{"compound": "Bi2TeS2", "space_group": "R3m", "method": "rev-vdW-DF2", "E_f [eV/atom]": -0.35}
{"compound": "ZrAs2", "space_group": "Pnma", "system": "(210) surface", "method": "r²SCAN", "work function [eV]": 4.45}
{"compound": "InGeAsO6", "space_group": "P-31c", "method": "r2SCAN+rVV10", "theoretical bandgap [eV]": 2.80}
{"compound": "BaAl2Ir2O7", "space_group": "P63/m", "method": "HSE06", "theoretical direct band gap [eV]": 3.50, "theoretical Eg^SOC [eV]": 3.17, "density [g/cm³]": 7.36, "energy relative to competing phases [meV atom⁻¹]": 114}
{"compound": "Mg2HfTiN4", "space_group": "C2/c", "method": "r2SCAN+rVV10", "bulk modulus [GPa]": 204}
{"compound": "Ca2SeS", "space_group": "R-3m", "method": "HSE06", "theoretical bandgap [eV]": 3.05}
{"compound": "Ca3Mn2Si3O12", "space_group": "C2/c", "method": "HSE06", "theoretical bandgap [eV]": 3.04}
{"compound": "Zr14NbAg2Hg2Sn", "space_group": "P42/m", "system": "(120)-oriented surface", "method": "r2SCAN+rVV10", "surface energy [J/m2]": 2.01}
{"compound": "Zr3Au4Sn4", "space_group": "P-43m", "method": "r²SCAN", "atomic volume [Å³ per atom]": 24.3}
{"compound": "CdS", "space_group": "P63/mmc", "method": "r2SCAN+rVV10", "theoretical direct band gap [eV]": 1.31, "measured": "CdS (wurtzite, P63mc): band gap 2.42 eV (at Γ)"}
{"compound": "Tm8Co3Pt21", "space_group": "I4/mmm", "method": "r²SCAN", "remark": "4f moments left out; the magnetic order is undecided", "maximum atomic magnetic moment μ_max [Bohr magnetons]": 1.96, "net magnetization [T]": 0.13, "Fermi-level spin polarization magnitude [%]": 11}
{"compound": "HgGe7V16O48", "space_group": "P-1", "method": "r2SCAN+U", "bulk modulus [GPa]": 164}
{"compound": "Mn4Ni6CuGe6", "space_group": "Im-3m", "system": "(111)-oriented surface, slab: large", "method": "RPBE", "E_ads(H) from RPBE [eV]": -0.39, "ΔE_ads(CH3) at the RPBE level [eV]": 1.02, "RPBE adsorption energy difference ΔE_H − ΔE_CH3 [eV]": -1.41}
{"compound": "Sr3LuScO6", "space_group": "R-3c", "method": "r²SCAN", "net spin moment [μB per atom]": 0.00}
{"compound": "MgSiP2", "space_group": "P-4m2", "method": "r²SCAN", "density [g/cm³]": 2.29, "atomization energy per atom [eV/atom]": 3.72, "measured": "MgSiP2 (chalcopyrite, I-42d): density 2.29 g/cm³ (from lattice constants)"}
{"compound": "MnAs2O6", "space_group": "P-31m", "system": "(10-11)-oriented surface", "method": "r2SCAN+U", "surface energy [J/m2]": 0.96}
{"compound": "Lu2O2Se", "space_group": "P-3m1", "method": "r²SCAN", "E_f [eV/atom]": -3.35}
{"compound": "MgTiSnO2(AsO4)2", "space_group": "P-1", "method": "r2SCAN+rVV10", "energy of the next band above the CBM at the same k-point, relative to the CBM [eV]": 0.21, "smallest energy separation to the next band among states near the valence band maximum [eV]": 0.00, "effective hole mass mh* along the direction of smallest mass [m_e]": 13.49, "effective hole mass mh* along the direction of largest mass [m_e]": 36.64, "magnitude of the exchange splitting of the valence band edge [eV]": 0.00, "separation ΔE between the top valence band and the next lower band at the hole band edge [eV]": 0.07}
{"compound": "Ta3Ir4Al2Sb3", "space_group": "Fmm2", "method": "r2SCAN+rVV10", "net spin moment [μB per atom]": 0.00}
{"compound": "CuTe", "space_group": "Cm", "system": "spin-restricted", "method": "r²SCAN", "E_f [eV/atom]": -0.09, "measured": "CuTe (Pmmn): formation enthalpy -23.5 kJ/mol (give or take 0.016, at 298 K, from the electromotive force of cells)"}
{"compound": "NdSmGa2O6", "space_group": "P21/m", "method": "r²SCAN", "remark": "4f moments left out", "net spin moment [μB per atom]": 0.00}
{"compound": "orthorhombic Cu8SiS6", "method": "HSE06", "atomic volume [Å³ per atom]": 15.8}
{"compound": "Co4Zn3Ga7", "space_group": "P63/mmc", "system": "(10-11)-oriented surface", "method": "r2SCAN+rVV10", "surface energy [J/m2]": 1.55}
{"compound": "Ga2SiTe", "space_group": "P-4m2", "method": "PBEsol", "E_f [eV/atom]": -0.10}